DFT results

According to HSE06, yttrium pyrogermanate (space group P21/c) has a calculated bandgap of 5.74 eV.

According to r²SCANh, BeCd3Mg8S12 (space group P1) has a calculated bandgap of 3.87 eV.

According to r²SCAN, AgPdY (space group Cmcm) has a calculated bandgap of 0.00 eV.

At the DD-RSH-CAM with spin-orbit coupling level, LaHfSbO6 (space group P312) shows a calculated bandgap of 6.80 eV.

According to HSE06, Hf24Ge7O64C (space group P-42m) has a calculated bandgap of 6.09 eV.

At the r²SCAN+rVV10 level, MnLiI4 (space group P21/c) shows a calculated bandgap of 0.45 eV.

According to G0W0 with spin-orbit coupling, Ba4LiB3N6 (space group Im-3m) has a calculated bandgap of 3.76 eV.

At the HSE06 level, CuGeAsTe (space group Pca21) shows a calculated bandgap of 0.37 eV.

According to HSE06, CuZn2GaS4 (space group I-4) has a calculated bandgap of 2.52 eV.

At the HSE06 level, Cu3PSe2S2 (space group Pmn21) shows a calculated bandgap of 1.79 eV.

At the r²SCANh level, Ta8Zn7CdO28 (space group C2) (spin-restricted) shows a calculated bandgap of 5.22 eV.

At the PBEsol level, Y5S4 (space group I4/m) shows a calculated bandgap of 0.00 eV.

At the HSE06 level, Ga4ZnP4S (space group R3m) shows a calculated bandgap of 2.26 eV.

According to HSE06, strontium tellurite (space group P21/c) has a calculated bandgap of 5.09 eV.

At the HSE06 level, CaZrV2O8 (space group I-4) shows a calculated bandgap of 3.77 eV.

At the r²SCANh level, Al7SbTe16O44 (space group P1) shows a calculated bandgap of 1.45 eV.

According to r²SCAN, Cu4SrF12 (space group Im-3) has a calculated bandgap of 0.00 eV.

According to HSE06, Pr2TeO6 (space group P212121) (remark: 4f levels left out) has a calculated bandgap of 5.01 eV. Experiment gives it a band gap of 3.7 eV (powder, diffuse reflectance).

At the DD-RSH-CAM with spin-orbit coupling level, CdK2O2 (space group Pbcn) shows a calculated bandgap of 4.33 eV.

According to HSE06, CaTlI3 (space group Cmcm) has a calculated bandgap of 4.17 eV.

According to GW (G₀W₀@r²SCAN), MoCa3O6 (space group R-3) (start: r²SCAN) has a calculated bandgap of 4.57 eV.

According to HSE06, Sc2Cu2Sr3O5S2 (space group I4/mmm) has a calculated bandgap of 3.19 eV. Measurements on Sc2Cu2Sr3O5S2 (I4/mmm) find a band gap of 3.1 eV.

According to HSE06, HfSmF7 (space group P21) (remark: 4f levels left out) has a calculated bandgap of 9.29 eV.

According to r²SCAN, GaPtTh (space group P-62m) has a calculated bandgap of 0.00 eV.